At the PET-MAD-S 1.6 (machine-learned potential) level, As4CsRbV2 (F-43m, No. 216) shows a volume per atom of 36.2 Å3/atom.
As measured, MgGa (I41/a) has a volume of 19.16 Å³/atom (diffraction). At the MACE-MPA-0 (machine-learned potential) level, MgGa (P-6m2) shows a volume per atom of 20.0 Å3/atom.
According to MACE-MPA-0 (machine-learned potential), CN (Pnnm, No. 58) ((010)-plane biaxial strain: +0.8%) has a volume per atom of 6.4 Å3/atom.
According to LDA, BrClLuScTe2 (Pmm2, No. 25) ((001)-plane biaxial strain: -3%) has a volume per atom of 27.6 Å3/atom.
At the SevenNet-0 (machine-learned potential) level, Br2Ca3IP (P4/mmm, No. 123) shows a volume per atom of 31.2 Å3/atom.
According to MACE-MPA-0 (machine-learned potential), FeMoV2 (F-43m, No. 216) has a volume per atom of 13.5 Å3/atom.
According to PBEsol, Al6Cu2Pt3Rh (I4mm, No. 107) has a volume per atom of 13.7 Å3/atom.
At the HSE06 level, A15 Mo3Sn shows a volume per atom of 16.3 Å3/atom.